| Compound | Space group | Case | measured | Method | Remark | Result |
|---|---|---|---|---|---|---|
| CaAg3Ge | P4mm, No. 99 | using the CaPd3Ge cell parameters | - | PBEsol | - | density of electronic states g(E) within roughly 0.2 eV on either side of the Fermi level 0.447 states/eV per atom; Drude plasma energy ħω_p averaged over directions 5.548 eV; ħω_p,ab 5.618 eV; bare c-axis plasma frequency ω_p,c 5.406 eV; bulk resistivity × MFP, directional mean 12.01 10⁻¹⁶ Ω m²; basal-plane ρλ 11.55 10⁻¹⁶ Ω m² |
| TiVMoIr | F-43m, No. 216 | - | - | PBEsol | - | density of electronic states g(E) within roughly 0.2 eV on either side of the Fermi level 0.389 states/eV per atom; Fermi velocity averaged over the Fermi surface 3.208 10⁵ m/s; Voigt–Reuss–Hill shear modulus 121.8 GPa; VRH-averaged elastic modulus E 314.9 GPa; single-crystal elastic constant C11 472.8 GPa; single-crystal elastic constant C12 142.7 GPa |
| V2PdN | P6_3/mmc, No. 194 | - | - | r2SCAN | - | density of electronic states g(E) within roughly 0.2 eV on either side of the Fermi level 0.619 states/eV per atom |
| Sr2AlAu | Amm2 | - | - | LDA+SOC | - | density of electronic states g(E) within roughly 0.2 eV on either side of the Fermi level 0.784 states/eV per atom; Fermi velocity averaged over the Fermi surface 3.391 10⁵ m/s |
| rutile vanadium(IV) oxide | - | (110) biaxial strain, ε = +1.5% | - | v2-sregTM | - | density of electronic states g(E) within roughly 0.2 eV on either side of the Fermi level 0.505 states/eV per atom; spin polarisation of the electronic states near the Fermi level 99.98 %; highest spin moment of any atom 1.101 μB |
| Fe3Al2Si | P-3m1, No. 164 | - | - | PBEsol | - | density of electronic states g(E) within roughly 0.2 eV on either side of the Fermi level 0.910 states/eV per atom; spin polarisation of the electronic states near the Fermi level -33.77 %; Voigt–Reuss–Hill shear modulus 130.2 GPa; VRH-averaged elastic modulus E 325.2 GPa; single-crystal elastic constant C11 408.3 GPa; single-crystal elastic constant C12 134.0 GPa |
| Nb4CP2N | P-3m1, No. 164 | - | - | vdW-DF3-opt2 | - | density of electronic states g(E) within roughly 0.2 eV on either side of the Fermi level 0.453 states/eV per atom |
| LaCuZn2 | R3m, No. 160 | using the LaPtZn2 cell parameters | - | r2SCAN | - | density of electronic states g(E) within roughly 0.2 eV on either side of the Fermi level 0.710 states/eV per atom; Fermi velocity averaged over the Fermi surface 3.713 10⁵ m/s; Drude plasma energy ħω_p averaged over directions 4.145 eV; ħω_p,ab 4.684 eV; bare c-axis plasma frequency ω_p,c 2.768 eV; bulk resistivity × MFP, directional mean 15.45 10⁻¹⁶ Ω m² |
| TaFeNiAl | F-43m, No. 216 | using the TaFeIrAl cell parameters | - | mBEEF | - | density of electronic states g(E) within roughly 0.2 eV on either side of the Fermi level 0.240 states/eV per atom; Fermi velocity averaged over the Fermi surface 3.340 10⁵ m/s; spin polarisation of the electronic states near the Fermi level 77.72 %; highest spin moment of any atom 1.513 μB |
| YSc2InN | P4/mmm, No. 123 | -0.75% uniaxial strain parallel to [110] | - | PBEsol | - | density of electronic states g(E) within roughly 0.2 eV on either side of the Fermi level 0.455 states/eV per atom; E_strained − E_unstrained 0.727 meV/atom; uniaxial tensile stress (negative in compression) -1.688 GPa |
| Sr2NiCuAs2 | P-6m2, No. 187 | using the Sr2NiCuP2 cell parameters | - | r2SCAN | - | density of electronic states g(E) within roughly 0.2 eV on either side of the Fermi level 0.319 states/eV per atom; Drude plasma energy ħω_p averaged over directions 3.514 eV; ħω_p,ab 4.303 eV; bulk resistivity × MFP, directional mean 27.14 10⁻¹⁶ Ω m²; basal-plane ρλ 18.10 10⁻¹⁶ Ω m² |
| TiGeSi | Imm2, No. 44 | - | - | HSE06 | - | density of electronic states g(E) within roughly 0.2 eV on either side of the Fermi level 0.348 states/eV per atom; Fermi velocity averaged over the Fermi surface 7.892 10⁵ m/s |
| Sc3Zr | P-6m2, No. 187 | - | - | HSE06 | - | density of electronic states g(E) within roughly 0.2 eV on either side of the Fermi level 1.524 states/eV per atom; Fermi velocity averaged over the Fermi surface 2.289 10⁵ m/s |
| SrMgLa2 | Pmm2, No. 25 | - | - | WC | - | density of electronic states g(E) within roughly 0.2 eV on either side of the Fermi level 1.258 states/eV per atom; Fermi velocity averaged over the Fermi surface 2.597 10⁵ m/s |
| HfTaSi2C4 | P3m1 | - | - | PBEsol | - | density of electronic states g(E) within roughly 0.2 eV on either side of the Fermi level 0.377 states/eV per atom; Voigt–Reuss–Hill shear modulus 61.02 GPa; VRH-averaged elastic modulus E 165.6 GPa; single-crystal elastic constant C11 325.1 GPa; single-crystal elastic constant C12 111.9 GPa; single-crystal elastic constant C13 121.9 GPa |
| niobium(II) sulfide | Cm, No. 8 | - | - | HSE06 | - | density of electronic states g(E) within roughly 0.2 eV on either side of the Fermi level 0.129 states/eV per atom |
| PtSi2 | Fm-3m, No. 225 | - | - | revTPSS | - | density of electronic states g(E) within roughly 0.2 eV on either side of the Fermi level 0.305 states/eV per atom; Fermi velocity averaged over the Fermi surface 6.388 10⁵ m/s |
| HfTaF6 | Fm-3m, No. 225 | using the HfVF6 cell parameters | - | LDA | doubtful: a missing or small moment may come from starting with too little spin, or none | density of electronic states g(E) within roughly 0.2 eV on either side of the Fermi level 0.789 states/eV per atom |
| NbW2 | Cmme, No. 67 | - | - | PBEsol | - | density of electronic states g(E) within roughly 0.2 eV on either side of the Fermi level 0.482 states/eV per atom; Drude plasma energy ħω_p averaged over directions 6.586 eV; bulk resistivity × MFP, directional mean 9.275 10⁻¹⁶ Ω m² |
| CaNi2As2 | I4/mmm, No. 139 | using the CaRu2As2 cell parameters | unstrained CaNi2As2 (I4/mmm): plasma energy 4.34 eV (single crystal, in the basal plane, 300 K, ab-plane reflectance) | PBEsol | - | density of electronic states g(E) within roughly 0.2 eV on either side of the Fermi level 0.551 states/eV per atom; Drude plasma energy ħω_p averaged over directions 4.439 eV; ħω_p,ab 4.172 eV; bare c-axis plasma frequency ω_p,c 4.928 eV; bulk resistivity × MFP, directional mean 13.26 10⁻¹⁶ Ω m²; basal-plane ρλ 14.45 10⁻¹⁶ Ω m² |
| trivanadium silicide | P4/mmm, No. 123 | - | - | AM05 | - | density of electronic states g(E) within roughly 0.2 eV on either side of the Fermi level 0.953 states/eV per atom; Fermi velocity averaged over the Fermi surface 2.379 10⁵ m/s |
| CoB | P-6m2 | - | - | r2SCAN | - | density of electronic states g(E) within roughly 0.2 eV on either side of the Fermi level 0.400 states/eV per atom; Fermi velocity averaged over the Fermi surface 2.259 10⁵ m/s |
| Cu2InN | R-3m, No. 166 | - | - | PBEsol | - | density of electronic states g(E) within roughly 0.2 eV on either side of the Fermi level 0.499 states/eV per atom; Fermi velocity averaged over the Fermi surface 5.657 10⁵ m/s; Voigt–Reuss–Hill shear modulus 27.93 GPa; VRH-averaged elastic modulus E 76.98 GPa; single-crystal elastic constant C11 145.1 GPa; single-crystal elastic constant C12 90.04 GPa |
| VIrGa | P-62m, No. 189 | - | - | r2SCAN | - | density of electronic states g(E) within roughly 0.2 eV on either side of the Fermi level 0.480 states/eV per atom |